compound, space group, theory, atomic volume [Å3/atom], experiment
LaCd₂, Fd-3m, PET-OMat-S (machine-learned potential), 26.6, -
Li4CaN2, R-3m, DFT-PBEsol, 12.0, -
ZnWS₄, C2/c, rVV10, 22.3, -
BaHgS₂, R-3m, PET-OMat-S (machine-learned potential), 40.2, "BaHgS2 (Pmc21): volume 27.86 Å³/atom (296 K, diffraction)"
ZrZnInAl, Pmmm, MS-B86bl, 18.3, -
Nb2TaVC2, Cm, DFT-PBEsol, 13.0, -
KAlF₂Cl₂, P4/mmm, DFT-r2SCAN, 18.2, -
Hg₄As₅P₃, P1, PET-OMat-S (machine-learned potential), 27.3, -
RbGaC₂O₆, R-3, DFT-r2SCAN, 12.7, -
Sc₃CuAl₂, P4/mmm, r²SCAN+rVV10, 18.4, -
MgLa₂HfO₆, R-3, DFT-HSE06, 13.0, -
MgZrAuPd, F-43m, MS-PBEl, 18.0, -